DFT results

r²SCAN+D4 predicts that triclinic ZnMg5S2Se2Te2 (P1) has a mean electron mass of 0.23 m_e. MN12-L gives rhombohedral Hf3S5Te (R3) a hole mass (harmonic mean over directions) of 0.476 m_e. LDA predicts that tetragonal Co2RuScC (P4/mmm) has a computed band gap of 0.00 eV. LDA gives orthorhombic AgRb3I2 (Immm) a volume of 44.0 Å³/atom. MACE-MPA-0 (machine-learned potential) gives tetragonal ZnZr2Si (P4/mmm) an elastic constant C44 of 58.90 GPa, a Poisson's ratio (Hill average) of 0.410, a longitudinal speed of sound in a polycrystal of 4.586 km/s, a transverse speed of sound in a polycrystal of 1.791 km/s and an elastic Debye temperature of 230.8 K. r²SCAN+rVV10 predicts that Mo3S4Se2 (Cm) has an energy of formation of -0.74 eV/atom. HSE06 gives orthorhombic AlZnPO (Pca21) a computed band gap of 2.26 eV. Experiment gives SrO (Fm-3m) a thermal conductivity of 10 W/(m K) (ceramic, 298 K). Experiment gives SrO (rocksalt, Fm-3m) a thermal conductivity of 11 W/(m K) (270 K). r2SCAN gives hexagonal SrO (P63/mmc) (remark: doubtful) a mean lattice thermal conductivity at 300 K of 22.82 W/(m K), a lattice thermal conductivity along the c axis at 300 K of 32.53 W/(m K) and a mean lattice thermal conductivity at 300 K with a single isotope of each element of 22.94 W/(m K). PBEsol gives Ti2NbZn (I4/mmm) a resistivity times mean free path, ρλ (mean over directions) of 9.376 10⁻¹⁶ Ω m², a resistivity times mean free path, ρλ (in the basal plane) of 9.605 10⁻¹⁶ Ω m², a resistivity times mean free path, ρλ (along c) of 8.948 10⁻¹⁶ Ω m², a Poisson's ratio (Hill average) of 0.337, a longitudinal speed of sound in a polycrystal of 5.517 km/s and a transverse speed of sound in a polycrystal of 2.736 km/s. HSE06 gives SiGeO4 (Cc) (+0.8% biaxial strain in the (001) plane) a computed smallest direct gap of 6.650 eV. As measured, unstrained Pd3Ta (I4/mmm) has a volume of 15.01 Å³/atom (diffraction). EAM (force field) predicts that TiAl3-type Pd3Ta (+2.4% uniaxial strain along [100]) has a volume of 15.7 Å³/atom. PET-OMAD-S (machine-learned potential) predicts that orthorhombic Ga5N3PAs (Imm2) has an elastic Debye temperature of 438.0 K. r2SCAN gives cubic SnMg3O (Pm-3m) a volume of 16.4 Å³/atom. PBEsol predicts that tetragonal FeAgO2 (I-42d) has a net moment of 0.00 μB/atom. optB88-vdW predicts that orthorhombic NbTaZr2Ge2 (Immm) has an energy of formation of -0.65 eV/atom. HSE06 gives monoclinic Sc8Si3C3 (C2) a volume of 17.2 Å³/atom. PET-OMAD-S (machine-learned potential) gives Ga3BNP3 (Amm2) (remark: without LO-TO splitting) a top optical phonon of 720 cm-1. LDA gives monoclinic NbTiCN (P21/m) a density of states within about 0.2 eV of the Fermi level of 0.334 states/eV per atom. MACE-MPA-0+D3(BJ) (machine-learned potential) predicts that monoclinic AlGa3NAs3 (Pm) (-0.5% biaxial strain in the (001) plane) has a volume of 19.0 Å³/atom. Experiment gives ZrBa2O4 (I4/mmm) at ambient pressure a volume of 17.16 Å³/atom (diffraction). PET-MAD-S 1.6 (machine-learned potential) gives K2NiF4-type ZrBa2O4 (at 9 GPa) a volume of 15.8 Å³/atom. PBEsol gives ZnSc4C2S (P-6m2) a bulk modulus of 82 GPa. PBEsol predicts that Y3AgO6 (P2/m) (on the lattice of La3AgO6) (remark: doubtful) has a mean electronic relative permittivity of 5.551 and a long-wavelength refractive index (mean over directions) of 2.356. TM gives In2Bi (P63/mmc) a volume of 27.3 Å³/atom. SevenNet-0 (machine-learned potential) predicts that hexagonal AlAuNiZr (P-6m2) (remark: without LO-TO splitting) has a top optical phonon of 288 cm-1. PBEsol predicts that Sc3GaN4 (Pmmn) (remark: without LO-TO splitting) has a top optical phonon of 656 cm-1. r2SCAN predicts that cubic InPtZr6 (Pm-3) has a phonon-limited resistivity at 300 K of 91.8 μΩ cm. PBEsol gives RuPt2Al4 (R-3m) (+2% uniaxial strain along [0001]) a volume of 15.1 Å³/atom. PBEsol predicts that tetragonal Al3Cu2Pd (P4/mmm) has an energy of formation of -0.44 eV/atom. r2SCAN predicts that In2Al2NP3 (Amm2) has a volume of 20.0 Å³/atom. Experimentally, CaSiO3 (Pm-3m) has a density of 4.25 g/cm³ (perovskite). r2SCAN predicts that cubic CaSiO3 perovskite has a lattice constant a of 3.571 Å, a density of 4.236 g/cm³ and a mean distance to the nearest neighbour of 1.933 Å. r²SCAN+D3(BJ)-ATM gives trigonal La2C (P-3m1) a volume of 27.3 Å³/atom. PET-OMat-S (machine-learned potential) predicts that Sc2ZrGaC (P4/mmm) has an energy of formation of -0.67 eV/atom.